SevenNet-l3i5 (machine-learned potential) run on BIr3Sm (space group Pm-3m) finished: formation energy = -0.6 eV per atom
HSEsol run on Cd2CoNPt (space group P4/mmm) finished: calculated VBM–CBM gap = 0.0 eV
DFT (PBEsol) run on AuFePd2 (space group R-3m) finished: net magnetic moment μ = 0.9 μB per atom
SevenNet-0 (machine-learned potential) run on Al3MoRu2 (space group P4/mmm) (remark: without LO-TO splitting) finished: highest phonon wavenumber at q = 0 (without LO–TO splitting) = 334 1/cm
DFT (PBEsol) run on AsCu2In4PSe4 (space group C222) finished: calculated VBM–CBM gap = 0.0 eV
SCAN+rVV10 run on Cu2GaO2Se2Y (space group P4mm) (remark: doubtful: it includes the strain energy of another functional's geometry) finished: formation energy = -1.4 eV per atom
r2SCAN50 run on γ-Ge3N4 (space group Fd-3m), -2.4% biaxial strain in the (110) plane finished: calculated direct band gap = 6.342 eV, median optical excitation energy = 12.98 eV
SevenNet-0 (machine-learned potential) run on AsCHf2 (space group P6_3/mmc) finished: bulk modulus B0 = 167 GPa
hybrid DFT (HSE06) run on Nb2VW3 (space group P4/mmm) finished: N(E) within ~0.2 eV of EF = 0.628 states/eV per atom
mTASK run on Au2AgIn2Sn (space group R3m), -3.6% biaxial strain in the (0001) plane finished: N(E) within ~0.2 eV of EF = 0.289 states/eV per atom
rVV10 run on C8H18N2Se4 (space group C2/m) finished: volume = 12 Å^3/atom
revPBE0 run on AsIn4PSb2 (space group C2) (remark: doubtful: it includes the strain energy of another functional's geometry) finished: energy relative to the ordered P-4m2 structure = -6.029 meV per atom
DFT (PBEsol) run on AgCu6Ni2Sn3 (space group Imm2), at 5 GPa finished: volume = 13 Å^3/atom
vdW-DF-cx run on ordered Mg0.25Zn0.75Te (space group P-4m2) finished: calculated VBM–CBM gap = 1.6 eV; vs experimental value: Mg0.25Zn0.75Te (alloy, F-43m): band gap = 2.4 eV (UV-vis-NIR transmittance)
hybrid DFT (HSE06) run on BiF3 (space group P6_3/mmc) finished: calculated VBM–CBM gap = 6.8 eV
WC run on CCdNi2Ru (space group P4/mmm) finished: N(E) within ~0.2 eV of EF = 0.431 states/eV per atom
HSEsol run on AlNiPb (space group F-43m) finished: calculated VBM–CBM gap = 0.0 eV
HSE06+D3 run on BrCClY2 (space group P1) finished: calculated VBM–CBM gap = 1.7 eV
DFT (r2SCAN) run on Al4NP2Sb (space group P3m1) finished: formation energy = -0.5 eV per atom
DFT (r2SCAN) run on Tl4WO5 (space group I4) finished: formation energy = -1.4 eV per atom
DFT (PBEsol) run on Cd3MgSe6Zn2 (space group P3m1) finished: lowest ω_opt(Γ) (< 0 if imaginary) = 22.79 1/cm
hybrid DFT (HSE06) run on N2ScY (space group C2/m), -4.5% uniaxial strain along [010] finished: calculated direct band gap = 1.373 eV
DFT (r2SCAN) run on Be3Pb3S2Se4 (space group Cm), -0.75% uniaxial strain along [010] finished: first-shell Pb bond distance (max.) = 3.105 Å, mean ε_trans = 0.174 %
DFT (PBEsol) run on Au4BiIn2Sb (space group Fmmm) finished: volume = 23 Å^3/atom